{"formula": "InSbS3", "sg": "Cmc21", "xc": "HSE06", "calculated Eg [eV]": 1.1}
{"formula": "K₂NaFeO₃", "sg": "#2", "xc": "r2SCAN", "compression modulus [GPa]": 51}
{"formula": "ZrSnO₄", "sg": "#65", "xc": "r2SCAN", "cell volume per atom [Å³ per atom]": 13}
{"formula": "SnGeO3", "sg": "R-3", "case": "(0001) surface", "xc": "the study of adsorption in HSE06 (starting from r²SCAN+rVV10's structures)", "HSE06 adsorption energy of CO [eV]": 0.00}
{"formula": "hexagonal K₃Bi", "sg": "#194", "case": "(0001) surface plane", "xc": "r²SCAN+rVV10", "specific surface energy [J m⁻²]": 0.2}
{"formula": "Co₂SnAs", "sg": "#14", "case": "(010) surface plane", "xc": "RPBE", "remark": "on (010), next to Co", "dissociation barrier of adsorbed H₂ (RPBE) [eV]": 0.04, "final-state energy EFS for H₂ dissociation (adjacent fragments, RPBE) [eV]": -0.10}
{"formula": "perovskite BaZrS₃", "sg": "#62", "xc": "r2SCAN", "calculated Eg [eV]": 1.4, "experiment": "band gap 1.92 eV (single crystal, 295 K, band-to-band photoluminescence)"}
{"formula": "CoSc₇W₁₂O₄₈", "sg": "#1", "xc": "HSE06", "calculated Eg (direct) [eV]": 4.65}